First-principles data

When tetragonal Nd₂Pd₂Pb (space group No. 127) is calculated with r2SCAN meta-GGA (remark: 4f moments left out), the magnetic moment is 0.00 Bohr magnetons per atom.

When rhombohedral Cr₄C₃N (space group No. 160) is calculated with r2SCAN meta-GGA, the ρ is 6.46 g/cm^3, the energy relative to competing phases is 150 meV per atom, the cohesive energy of the solid is 5.27 eV/atom and the N(E_F) is 0.31 per eV per atom.

We ran r2SCAN meta-GGA on tetragonal Fe₄BSb₂ (space group No. 140) and found that its E_f is 0.03 eV/atom.

When tetragonal InAl₃Sb₄ (space group No. 121) is calculated with r2SCAN meta-GGA, the bulk elastic modulus is 53 GPa.

We ran r2SCAN meta-GGA on Zn4Ta2O9 (space group P-3c1) and found that its E_ST (hole) is 0.24 eV and its hole polaron level depth (ε_pol − E_VBM) is 0.94 eV.

We ran HSE06 hybrid DFT on SrPdSe (space group I4/mmm) and found that its theoretical bandgap is 0.74 eV.

We ran vdW-DF-cx on Rb2Sr8Te9 (space group R-3m) and found that its theoretical bandgap is 1.67 eV.

We ran r2SCAN meta-GGA on tetragonal Mg₃Ag₅ (space group No. 115) (no spin) and found that its average volume per atom is 17.8 Å3/atom.

When CuMg4O5 (space group C2/m) is calculated with r2SCAN+U, the bulk elastic modulus is 164 GPa.

In experiments on Ni3V2O8 (Cmce), the volume is 10.65 Å³/atom (diffraction). When orthorhombic Ni₃V₂O₈ (space group No. 64) is calculated with HSE06 hybrid DFT, the average volume per atom is 10.7 Å3/atom.

When cubic SnB₃O₆ (space group No. 205) is calculated with r2SCAN, for its lowest face, the surface formation energy per unit area is 0.30 J/m2 and the surface ionization energy is 8.08 eV.

When the perovskite BiRhO₃(001) surface is calculated with r2SCAN meta-GGA, the surface energy σ is 1.09 J/m2.

When orthorhombic ScAlSe₃ (space group No. 62) is calculated with r2SCAN+rVV10, the ρ is 4.01 g/cm^3, the energy relative to competing phases is 18 meV per atom and the cohesive energy of the solid is 4.68 eV/atom.

We ran r2SCAN meta-GGA on the monoclinic K₂TlIn₉Ga₆O₂₄(001) surface (space group No. 12) and found that its ionization energy is 3.21 eV.

We ran r2SCAN meta-GGA on monoclinic Zr₈GeSi₇ (space group No. 8) and found that its bulk elastic modulus is 147 GPa.

We ran r2SCAN+U on orthorhombic MgVO₃ (space group No. 63) and found that its bulk elastic modulus is 120 GPa.

When orthorhombic Mn₂Fe₂Rh₅Hg₃ (space group No. 47) is calculated with r2SCAN meta-GGA, the E_f is -0.21 eV/atom.

We ran r2SCAN meta-GGA on the monoclinic CaLaGaHfO₆(001) surface (space group No. 7) and found that its surface energy σ is 1.41 J/m2.

We ran RPA, on RPBE's structures on the (001) surface of Pd7BiAs2 (space group I4/mmm) and found that its ΔE_ads of OH at the RPA level is 0.48 eV, its ΔE_O* (RPA) is 1.49 eV and its E_ads(O) − E_ads(OH) (RPA) is 1.01 eV.

When the monoclinic Ca₃LaHf₄O₁₂(101) surface (space group No. 6) is calculated with r2SCAN meta-GGA, the surface energy σ is 1.15 J/m2.

We ran r2SCAN meta-GGA on orthorhombic W₂ReFeB₃ (space group No. 63) and found that its theoretical bandgap is 0.00 eV.

When a neutral vacancy on the aluminum sublattice in tetragonal InAlSb₂ (space group No. 115) is calculated with r2SCAN+rVV10 with the RPA's correction, the aluminum vacancy energy E_vac with the random-phase approximation (RPA) correction is 3.41 eV.

When Li4CdZnIn4Se4S6 (space group P21/m) is calculated with r2SCAN+rVV10, the G is 16 GPa and the Young's modulus E is 42 GPa.

When trigonal Ho₂ScHfRe₄Os₄ (space group No. 156) is calculated with r2SCAN meta-GGA, the average volume per atom is 17.4 Å3/atom.